When rhombohedral SnB<sub>2</sub>TiO<sub>6</sub> (R-3) is calculated with DFT (LDA) (remark: doubtful), the m<sub>e</sub>* is 1.79 m_e.

We ran DFT (r2SCAN) on cubic MgScZnNi (F-43m) and found that its calculated bandgap energy is 0.00 eV.

When monoclinic MgPbSSe (C2/m) is calculated with hybrid DFT (HSE06), the mean atomic volume is 23.4 Å^3/atom.

When η-trimanganese dinitride (-1.5% (001) biaxial strain) is calculated with DFT (r2SCAN), the mean atomic volume is 10.3 Å^3/atom.

When Zn4InGaO7 (amorphous) is measured, the optical gap is 2.85 eV (298 K, nominal target composition, film Zn content differs, Tauc plot). We ran DD-r2SCANH on hexagonal Zn<sub>4</sub>InGaO<sub>7</sub> (P6<sub>3</sub>/mmc) and found that its calculated bandgap energy is 3.75 eV.

When monoclinic CoPtCu<sub>10</sub> (C2/m) is calculated with EAM (force field), the isotropic shear modulus μ (Hill approximation) is 57.00 GPa, the E<sub>VRH</sub> is 148.5 GPa, the highest zone-center phonon frequency of the computed cell is 289.6 cm⁻¹, the energy of mixing ΔE<sub>mix</sub> (reference states: PtCu<sub>5</sub> and CoCu<sub>5</sub>, both in space group Cmmm) is 5.863 meV per atom, the ν (Hill average) is 0.303 and the aggregate compressional wave velocity V<sub>P</sub> is 4.364 km s⁻¹.

When tetragonal Mo<sub>2</sub>RhPt (P4/mmm) is calculated with PBEsol+DMFT, the maximum PM-phase persistent d-shell moment is 0.121 μ_B, the largest instantaneous d-shell magnetic moment is 1.773 μ_B and the ratio of the quasiparticle effective mass to the band mass is 1.129.

When trigonal Zr<sub>3</sub>WIn<sub>2</sub>C<sub>2</sub> (P3m1) is calculated with hybrid DFT (HSE06), the calculated bandgap energy is 0.00 eV.

In experiments on In0.5Al0.5P (zincblende random alloy, F-43m), the smallest direct gap is 2.6 eV (film, low-temperature optical absorption). We ran GW (G0W0 from r2SCAN) on trigonal ordered In<sub>0.5</sub>Al<sub>0.5</sub>P (P3m1) (uniaxial [0001] strain of -1.5%) and found that its calculated E<sub>g</sub> (direct) is 2.550 eV.

When rhombohedral Y<sub>3</sub>Sc<sub>2</sub>Al<sub>2</sub>N<sub>7</sub> (R-3m) is calculated with DFT-PBEsol, the isotropic shear modulus μ (Hill approximation) is 116.9 GPa, the E<sub>VRH</sub> is 292.6 GPa, the elastic stiffness coefficient c<sub>11</sub> is 352.7 GPa, the elastic stiffness coefficient c<sub>12</sub> is 130.6 GPa, the elastic stiffness coefficient c<sub>13</sub> is 97.26 GPa and the elastic stiffness coefficient c<sub>33</sub> is 409.1 GPa.

In experiments on RbI (Fm-3m), the volume is 49.21 Å³/atom (diffraction). We ran DFT (LDA) on hexagonal RbI (rubidium iodide) (P6<sub>3</sub>/mmc) and found that its mean atomic volume is 44.9 Å^3/atom.

We ran DFT-PBEsol on zinc blende gallium mononitride (uniaxial [111] strain of +1.5%) and found that its strain energy is 2.773 meV per atom and its uniaxial stress (tension positive) is 5.303 GPa.

We ran DFT-PBEsol on Mo5RuCuAl (Pmm2) and found that its compression modulus is 253 GPa.

When CdPb3S4 (R3m) (at 0.5 GPa) is calculated with DFT-PBEsol (remark: without LO-TO splitting), the highest optical phonon frequency at Γ is 284 cm⁻¹.

We ran AM05 on tetragonal MgGa<sub>2</sub>SiSb<sub>4</sub> (I-42m) (remark: doubtful: the gap is so narrow that the bands may be inverted) and found that its orientationally averaged effective hole mass (harmonic average) is 0.057 m_e.

When monoclinic Al<sub>2</sub>C<sub>3</sub> (C2/m) (same cell size and shape as Mg<sub>2</sub>C<sub>3</sub>) is calculated with DFT (r2SCAN), the mean nearest-neighbor separation is 1.690 Å and the Al-site bond length averaged over the 6 nearest neighbours is 2.369 Å.

When MgZnGe2As4 (I-4) is calculated with HSEsol, the calculated bandgap energy is 1.21 eV.

When NaLiGa2Te4 (I-4) is calculated with r2SCAN+D3(BJ), the ΔH<sub>f</sub> is -0.70 eV atom⁻¹.

When ScPtPdIn (F-43m) (-2.4% biaxial strain in the (111) plane) is calculated with MACE-MPA-0 (machine-learned potential), the strain energy is 15.98 meV per atom and the mean in-plane normal stress in the tension-positive convention is -6.147 GPa.

We ran PET-OMat-S (machine-learned potential) on rhombohedral BaIn<sub>2</sub>P<sub>2</sub> (R-3m) and found that its ΔH<sub>f</sub> is -0.58 eV atom⁻¹.

When wurtzite boron monophosphide (uniaxial [0001] strain of -1.6%) is calculated with DFT (r2SCAN), the strain energy is 4.736 meV per atom and the uniaxial stress (tension positive) is -8.056 GPa.

We ran BEEF-vdW on HfZrMoAu (F-43m) and found that its elastic stiffness coefficient c<sub>44</sub> is 66.07 GPa, its direction-averaged ω<sub>p</sub> is 4.755 eV, its ρ × λ (directional average) is 10.02 10⁻¹⁶ Ω m², its ν (Hill average) is 0.344, its aggregate compressional wave velocity V<sub>P</sub> is 4.238 km s⁻¹ and its polycrystalline transverse sound velocity is 2.064 km s⁻¹.

When orthorhombic MgCd<sub>3</sub>SeTe<sub>3</sub> (Pmm2) is calculated with optPBE-vdW, the orientationally averaged effective hole mass (harmonic average) is 0.204 m_e, the isotropic shear modulus μ (Hill approximation) is 12.75 GPa, the E<sub>VRH</sub> is 34.31 GPa, the ν (Hill average) is 0.346 and the aggregate compressional wave velocity V<sub>P</sub> is 3.287 km s⁻¹.

When rhombohedral La<sub>2</sub>YScO<sub>6</sub> (R3) is calculated with hybrid DFT (HSE06), the ΔH<sub>f</sub> is -3.56 eV atom⁻¹.

When rhombohedral Pb<sub>4</sub>PtS<sub>4</sub>Se (R-3m) is calculated with MACE-MPA-0 (machine-learned potential), the ΔH<sub>f</sub> is -0.37 eV atom⁻¹.

When monoclinic Pb<sub>2</sub>ZnS<sub>3</sub> (C2/m) is calculated with DFT-PBEsol, the lowest zone-center optical phonon frequency (negative if imaginary) is -130.0 cm⁻¹.

We ran DFT (r2SCAN) on AuAsO4 (C2/c) and found that its ΔH<sub>f</sub> is -0.81 eV atom⁻¹.

When orthorhombic Sc<sub>2</sub>ZrPt<sub>3</sub> (Immm) is calculated with AM05 (remark: doubtful: it includes the strain energy of another functional's geometry), the ΔH<sub>f</sub> is -1.10 eV atom⁻¹.

When monoclinic Zn<sub>6</sub>TaV<sub>3</sub>O<sub>16</sub> (Cm) is calculated with r2SCAN+D3(BJ)-ATM, the orientationally averaged effective hole mass (harmonic average) is 1.694 m_e and the energy of mixing ΔE<sub>mix</sub> (reference states: Zn<sub>3</sub>V<sub>2</sub>O<sub>8</sub> and Zn<sub>3</sub>Ta<sub>2</sub>O<sub>8</sub>, both in space group Cmce) is -0.511 meV per atom.

We ran HISS on tetragonal BaSrTa<sub>2</sub>N<sub>2</sub>S<sub>4</sub> (I4mm) and found that its calculated bandgap energy is 1.15 eV.

When tetragonal V<sub>7</sub>Pt (I4/mmm) is calculated with MS1, the electronic DOS in a window of about ±0.2 eV centered on the Fermi energy is 0.726 states/eV per atom.

Experiment gives Cu2InGaTe4 (alloy, I-42d) a band gap of 1.27 eV (film, optical absorption). When tetragonal Cu<sub>2</sub>InGaTe<sub>4</sub> (I-4) is calculated with GW (G0W0 from PBEsol), the calculated E<sub>g</sub> (direct) is 1.442 eV.